Simulation summary

With DFT-PBEsol, we obtain for a rhombohedral ordered InP₀.₅Sb₀.₅(11-20) slab (R3m, rhombohedral) (4.4 Å thick layer) a calculated minimum direct band gap of 1.601 eV. Calculations on a (110) film of ZnSe (about 10 Å thick) with PBE+D3 yield a calculated minimum direct band gap of 1.919 eV. Calculations on a (010)-oriented surface of orthorhombic hafnium(IV) silicate (HfSiO₄) (Cmmm, orthorhombic) (6.6 Å thick layer) with HSE06@PBE yield a calculated minimum direct band gap of 3.970 eV. With HSEsol, we obtain for an orthorhombic InGa₂As₃(100) slab (Imm2, orthorhombic) (4.1 Å thick layer) a calculated minimum direct band gap of 2.298 eV. Calculations on the (110) surface of zinc-blende CdTe (F-43m) (9.3 Å film) with LAK yield a calculated minimum direct band gap of 1.843 eV. When bulk CdTe (F-43m) is measured, the band gap is 1.5 eV (bulk). Calculations on monoclinic AlGaO₃ (C2/m, monoclinic) with HSE06@PBE yield a calculated minimum direct band gap of 5.364 eV. In the lab, AlGaO3 (alloy, R-3c) shows a band gap of 6.45 eV (film, XPS energy-loss onset). Calculations on the (010) surface of Be3Zn3S4Se2 (Cm) (11.2 Å film) with DFT-PBEsol yield a calculated minimum direct band gap of 2.879 eV. Calculations on a zinc blende Si₀.₅Ge₀.₅(110) slab (F-43m, cubic) (d_slab = 7.9 Å, hydrogen termination) with PBE0@PBE yield a calculated minimum direct band gap of 2.609 eV. With HSE06@PBE, we obtain for monoclinic ordered Ge₀.₅Si₀.₅O₂ (P2₁, monoclinic) a calculated minimum direct band gap of 6.318 eV. Calculations on a (11-20)-oriented surface of rhombohedral copper indium oxide (CuInO₂) (R3m, rhombohedral) (5.2 Å thick layer) with DFT-PBEsol (remark: doubtful: the gap is so narrow that the bands may be crossed or inverted) yield a calculated minimum direct band gap of 0.070 eV. Calculations on a zinc blende gallium bismide(110) slab (9.0 Å thick layer) with DFT-PBEsol (remark: doubtful: the gap is so narrow that the bands may be crossed or inverted) yield a calculated minimum direct band gap of 0.245 eV. Calculations on a 2D slab of trigonal ordered In₀.₅Ga₀.₅Se (P3m1, trigonal) (1L) with DFT-HSE06 yield a calculated minimum direct band gap of 2.572 eV. With HSE06@PBE, we obtain for a (110)-oriented film of mercury(II) telluride (HgTe) (~7 Å thick, outermost Te replaced by Se) a calculated minimum direct band gap of 0.981 eV. Calculations on an orthorhombic ordered Hf₀.₅Ti₀.₅O₂(100) slab (Pmma, orthorhombic) (7.8 Å thick layer) with DFT-r2SCAN yield a calculated minimum direct band gap of 3.248 eV. With DFT-PBE, we obtain for a trigonal Cd₂ZnS₃(11-20) slab (P3m1, trigonal) (8.1 Å thick layer) a calculated minimum direct band gap of 1.834 eV. Calculations on a (100)-oriented surface of orthorhombic hafnium(IV) oxide (HfO₂) (Pca2₁, orthorhombic) (10.5 Å thick layer) with DFT-HSE06 (remark: doubtful: the cells may differ in a second way, such as a distortion that only some of them made, so their differences needn't come from the stated change) yield a calculated minimum direct band gap of 5.630 eV. Measurements on bulk HfO2 (phase not stated) find a smallest direct gap of 5.9 eV. With DFT (LDA), we obtain for a 2D slab of monoclinic AgP₂SbSe₆ (C2, monoclinic) (2-layer) a calculated minimum direct band gap of 1.278 eV. Calculations on the (11-20) surface of ZnGeN2 (R3m) (9.5 Å film) with PBE+D3 yield a calculated minimum direct band gap of 0.390 eV. As measured, bulk ZnGeN2 (Pna21) has a band gap of 3.2 eV (powder, diffuse reflectance at room temperature). With DFT-HSE06, we obtain for GeSi5 (Imm2) a calculated minimum direct band gap of 1.705 eV. With DFT-HSE06, we obtain for an orthorhombic Hg₂ZnTe₃(010) slab (Imm2, orthorhombic) (13.7 Å thick layer) a calculated minimum direct band gap of 1.188 eV. With DFT-PBEsol, we obtain for the (010) surface of TiGeO4 (Cmmm) (6.4 Å film) a calculated minimum direct band gap of 1.833 eV. With HSE06@PBE, we obtain for a trigonal ordered In₀.₅Al₀.₅N(11-20) slab (P3m1, trigonal) (6.6 Å thick layer) a calculated minimum direct band gap of 2.175 eV. In experiments on In0.5Al0.5N (alloy, wurtzite, P63mc), the optical gap is 2.56 eV (film, sputtered on sapphire, degenerate n-type 10^20-10^21 cm-3, Burstein-Moss shifted). With LAK, we obtain for a trigonal dilithium hexafluorozirconate(10-10) slab (17.2 Å thick layer) a calculated minimum direct band gap of 7.495 eV. Calculations on the (100) surface of Ta2O5 (Pmmn) (9.6 Å film) with DFT-PBEsol yield a calculated minimum direct band gap of 2.321 eV. As measured, bulk Ta2O5 (Amm2) has a band gap of 4.0 eV (powder, diffuse reflectance).